Calculated properties

CHGNet 0.3.0 (machine-learned potential) predicts that FeNiB₂ (Pmn2₁, No. 31) has a mean atomic volume of 8.0 A^3/atom. LDA gives α-tin monosulfide (Pnma, No. 62) (-2.4% biaxial strain in the (100) plane) a calculated band gap E_g of 0.00 eV. Experimentally, unstrained SnS (orthorhombic, Pnma) has a band gap of 1.09 eV (300 K). LDA predicts that L12 FePt3 (Pm-3m) (remark: not the ground state) has a mean atomic volume of 14.0 A^3/atom. When it is measured, the volume is 14.42 Å³/atom (diffraction). GGA-PBE predicts that spinel In₂ZnO₄ has a calculated smallest direct gap of 1.171 eV. GGA-PBEsol gives ordered Mg₀.₇₅Zn₀.₂₅O (P3m1, No. 156) (-1.5% biaxial strain in the (11-20) plane) a unit cell dimension a of 3.261 Å, a unit-cell edge length c of 10.03 Å, a ρ of 3.580 g cm⁻³, a mean distance to the closest neighbouring atom of 1.967 Å, a shortest bond length from O to its first coordination sphere of 1.958 Å and a longest O bond length in the first coordination shell of 1.993 Å. GGA-PBEsol predicts that ordered Sn₀.₅Ge₁.₅SiN₄ (Imm2, No. 44) has a harmonic average of the effective mass of holes over crystal directions of 0.911 m₀. rev-vdW-DF2 predicts that h-BN (P63/mmc) has a modulus of rigidity (Hill average) of 92.94 GPa, a modulus of elasticity (Hill average) of 227.8 GPa, a single-crystal elastic constant C11 of 882.3 GPa, a single-crystal elastic constant C12 of 200.4 GPa and a single-crystal elastic constant C13 of -2.79 GPa. When it is measured, the Young's modulus is 84.83 GPa (α, ceramic, 298 K, hot-pressed, parallel to pressing direction), the C11 is 830 GPa (hexagonal, highly oriented pyrolytic) and the C12 is 169 GPa (single crystal, 300 K). When BN (cubic (c-BN), F-43m) is measured, the shear modulus is 405 GPa. LDA predicts that GaBSb₂ (P3m1, No. 156) has a single-crystal elastic constant C33 of 182.2 GPa and a single-crystal elastic constant C44 of 38.40 GPa. GGA-PBE gives MnPtGe (P6₃/mmc, No. 194) (spins ferromagnetic) a unit cell dimension a of 4.334 Å, a unit-cell edge length c of 5.614 Å, a ρ of 11.73 g cm⁻³ and a mean distance to the closest neighbouring atom of 2.604 Å. LDA gives CaCu5-type YCu₅ (-0.5% biaxial strain in the (0001) plane) (remark: doubtful: the average over energy may be far from the value at the Fermi level itself, and can even change the other way) a DOS within ~0.2 eV of E_F of 0.540 states/eV per atom. PBEsol+D3 predicts that In4TeSe2S (P3m1) (-1.2% uniaxial strain along [1-100]) (remark: doubtful: the gap is so narrow that the bands may be crossed or inverted) has a calculated band gap E_g of 0.13 eV. GGA-PBE predicts that zinc-blende ZnS (F-43m) (remark: doubtful: the k-mesh, or the interpolation on it, may be too coarse) has a ΔE_f of -0.83 eV atom⁻¹. As measured, it has a formation enthalpy of -205 kJ/mol (zincblende, 298 K).